First-principles data

rutile ZnF2 was studied in r²SCAN, where its shear modulus equals 38 GPa and its elastic modulus equals 102 GPa. Measurements on it find a shear modulus of 39.37 GPa (rutile, 296 K, Hill average from single-crystal elastic constants, ultrasonic pulse).
Within r2SCAN+U, CoV2O6 in Pbcn (remark: the magnetic order is undecided) is found to have a largest atom-resolved magnetic moment of 2.57 μ_B, a magnetization of 0.39 T and a magnetic energy difference ΔE = E_other − EFM (lowest-energy other order) of 0.0 meV per magnetic atom. When CoV2O6 (C2/m) is measured, the ordered moment is 4.77 μB (for Co, 4 K, neutron powder diffraction). When CoV2O6 (P-1) is measured, the saturation moment per atom is 0.3222 μB (powder, in a saturating field, 2 K, magnetisation isotherm).